Within r2SCAN+U, Tl₃Cr₄O₁₂ (space group R3) is found to have a ρ of 5.44 g/cm3 and a formation energy with respect to competing phases of 46 meV per atom.
Measurements on Li2CO3 (C2/c) find an optical gap of 7.5 eV (roughly, between 7.1 and 7.6 eV by the onset's assumed shape, at 295 K, by reflection electron energy loss spectroscopy). Within r2SCAN, Li2CO3 (space group Cm) is found to have a calculated Eg of 5.57 eV.
LuInN₂ (space group R3̄m) was studied in r2SCAN, where its ρ equals 10.16 g/cm3, its formation energy with respect to competing phases equals 93 meV per atom and its atomization energy per atom equals 5.07 eV per atom.
Within PBE, CsCuBeCl₄ (space group I4̄) is found to have a cell volume per atom of 29.8 Å³/atom.
Within r2SCAN+U, Lu₂BiInO₆ (space group R3) is found to have a cell volume per atom of 14.0 Å³/atom.
YMgCo₄ (space group F4̄3m) was studied in r2SCAN, where its ρ equals 6.70 g/cm3, its formation energy with respect to competing phases equals 24 meV per atom, its atomization energy per atom equals 4.19 eV per atom and its density of states at the Fermi energy equals 1.08 per eV per atom.
Sr4CoO5 (space group P21/m) was studied in r2SCAN, where its ρ equals 5.06 g/cm3 and its atomization energy per atom equals 5.19 eV per atom.
Within r2SCAN+U+V (U and V by linear response), NiMnI₂ (space group P3m1) (element: Mn) is found to have an Eg (r2SCAN+U+V) of 1.26 eV.
NaScSe₂ (space group P2₁/m) was studied in r2SCAN, where its magnetic moment equals 0.00 μB per atom.
CdBeBr₄ (space group P4̄2c) was studied in HSE06, where its ΔEf equals -1.07 eV per atom.
Ni₃AlB (space group Pm3̄m) was studied in r2SCAN, where its shear modulus G equals 71 GPa and its Young's modulus of elasticity equals 190 GPa.
Within HSE06, KNaCdTe₂ (space group Cccm) is found to have a calculated minimum direct energy gap of 2.20 eV.
Within r2SCAN, Ni₃RhGa₄ (space group R3) is found to have a cell volume per atom of 12.8 Å³/atom.
Ag₂Fe₃O₂F₇ (space group Ima2) was studied in r2SCAN+U, where its magnetic moment equals 0.00 μB per atom.
Ti₂VWC₄ (space group I4/mmm) was studied in r2SCAN, where its ΔEf equals -0.64 eV per atom.
HfNi3Au2 (space group Cc) (no spin) was studied in r2SCAN, where its cell volume per atom equals 14.2 Å³/atom.
BeGeF4 (space group P21) was studied in r2SCAN+rVV10, where its cell volume per atom equals 13.8 Å³/atom.
Ba2NiGe3 (space group P-62m) was studied in r2SCAN, where its ρ equals 5.84 g/cm3, its formation energy with respect to competing phases equals 75 meV per atom, its atomization energy per atom equals 3.94 eV per atom and its density of states at the Fermi energy equals 0.30 per eV per atom.
ZnGe₂P₂ (space group P1) was studied in r2SCAN, where its magnetic moment equals 0.00 μB per atom.
Within r2SCAN, CaCu₂S₂ (space group Pnnm) is found to have a magnetic moment of 0.00 μB per atom.
La₂NiAlO₆ (space group C2/m) (double counting: following, kelvin: 600) was studied in PBEsol+DMFT at 600 K, where its magnetic-ion contribution to the states at the poorer edge of that gap equals 0.0 %.
Within r2SCAN+D4, Ac₂SiI₂ (space group R3̄m) is found to have a ρ of 5.95 g/cm3 and a formation energy with respect to competing phases of -15 meV per atom.
SnTe₂S₆ (space group P3̄) (ISPIN = 1) was studied in PBE, where its ρ equals 3.47 g/cm3 and its atomization energy per atom equals 3.01 eV per atom.
Within r2SCAN, LiYAs2 (space group P21/m) (no spin) is found to have a cell volume per atom of 19.8 Å³/atom.